MnFeCoNi [I-4m2, No. 119]
functional: r2SCAN
remark: doubtful: it relaxed to a cell whose proportions differ from the given one's by over 8%
total magnetic moment per atom: 2.25 μ_B/atom
lab value: MnFeCoNi (fcc, Fm-3m): saturation moment per atom = 0.19 μB (as-cast, not at 0 K)

Nb3W3Mo3Mn2Fe [Imm2]
functional: rVV10
total magnetic moment per atom: 0.07 μ_B/atom

Rb4RuO4 [C2/m, No. 12], under +3.38% shear between [100] and [010]
functional: WC
total magnetic moment per atom: 0.22 μ_B/atom

Mg2V3O8 [P63mc]
functional: vdW-DF-cx
total magnetic moment per atom: 0.23 μ_B/atom

MnMg3Se4 [P-42m, No. 111]
functional: r2SCAN
total magnetic moment per atom: 0.00 μ_B/atom

VMoSSe3 [P3m1, No. 156]
functional: LDA
total magnetic moment per atom: 0.13 μ_B/atom

L12 CrPt3 [Pm-3m, No. 221]
functional: optB88-vdW+SOC
total magnetic moment per atom: 0.66 μ_B/atom
lab value: net moment = 0.63 μB/atom (from the magnetisation, on an annealed alloy)

RbCoF6 [R-3m]
functional: PBEsol
total magnetic moment per atom: 0.25 μ_B/atom

AlCoF6 [R-3, No. 148]
functional: r2SCAN
total magnetic moment per atom: 0.50 μ_B/atom

Co2Si [P-62m]
functional: revTPSS
total magnetic moment per atom: 0.62 μ_B/atom

DyV2O6 [P-31m, No. 162]
functional: HSE06
total magnetic moment per atom: 0.44 μ_B/atom

Cs2VI3F [Immm], +3% uniaxial strain along [010]
functional: PBEsol
total magnetic moment per atom: 0.43 μ_B/atom

B2 CoFe, (110) biaxial strain, ε = -1.2%
functional: HISS
total magnetic moment per atom: 2.50 μ_B/atom
lab value: unstrained CoFe (Pm-3m): saturation moment per atom = 2.4 μB (nearly complete atomic order)

manganese distannide (MnSn2) [P4/mmm, No. 123]
functional: rSCAN
remark: not the ground state
total magnetic moment per atom: 1.29 μ_B/atom

Sr2FeO2F2 [I4/mmm], -2.4% uniaxial strain along [110]
functional: optB88-vdW
total magnetic moment per atom: 0.46 μ_B/atom

Co3Ni [Pm-3m, No. 221], under 4.5 GPa
functional: r2SCAN
total magnetic moment per atom: 1.56 μ_B/atom

MnNi7 [Fm-3m, No. 225], (001) biaxial strain, ε = -2.25%
functional: r²SCAN+rVV10
total magnetic moment per atom: 1.04 μ_B/atom

Pt3Ni2 [C2/m, No. 12], same cell size and shape as Rh3Ni2
functional: PBEsol
total magnetic moment per atom: 0.26 μ_B/atom

FePd7 [Fm-3m, No. 225]
functional: HSE06
total magnetic moment per atom: 0.74 μ_B/atom

CmNi2 [Fd-3m, No. 227]
functional: optB86b-vdW
remark: not the ground state
total magnetic moment per atom: 2.32 μ_B/atom

NiCo2Pt [P4/mmm, No. 123]
functional: LDA
total magnetic moment per atom: 1.13 μ_B/atom

CrGa2S4 [P-3m1, No. 164]
functional: LDA
total magnetic moment per atom: 0.46 μ_B/atom

NiAg3 [C2/m]
functional: LDA
total magnetic moment per atom: 0.00 μ_B/atom

Mg4MnSe2Te3 [Imm2], on the lattice of Cd4MnSe2Te3
functional: LDA
total magnetic moment per atom: 0.50 μ_B/atom

manganese aluminum (MnAl) [Pm-3m, No. 221], (111) biaxial strain, ε = +2%
functional: LDA
total magnetic moment per atom: 0.91 μ_B/atom

A15 iron [Pm-3n, No. 223]
functional: MS-B86bl
total magnetic moment per atom: 2.57 μ_B/atom
lab value: Fe (bcc α): saturation moment per atom = 2.2 μB

tetracobalt nitride (Co4N) [Pm-3m, No. 221], (001) biaxial strain, ε = +2.4%
functional: PBEsol
total magnetic moment per atom: 1.25 μ_B/atom

ErPtP [F-43m, No. 216]
functional: r2SCAN
remark: doubtful: the run may have ended in a false, metastable or unconverged electronic or spin state
total magnetic moment per atom: 0.97 μ_B/atom

CsErS2 [R-3m, No. 166], (0001) biaxial strain, ε = +2.4%
functional: PBEsol+SOC
total magnetic moment per atom: 0.72 μ_B/atom

Heusler Co2MnGa, (111) biaxial strain, ε = +2%
functional: WC
total magnetic moment per atom: 1.03 μ_B/atom
lab value: unstrained Co2MnGa (L21 full Heusler (Cu2MnAl type), Fm-3m): saturation moment per atom = 1.012 μB (magnetometry)

CrMn2Ru [Fm-3m, No. 225]
functional: r²SCAN+rVV10
remark: doubtful
total magnetic moment per atom: 2.58 μ_B/atom

L11 CuNi [R-3m]
functional: optB86b-vdW
remark: doubtful
total magnetic moment per atom: 0.00 μ_B/atom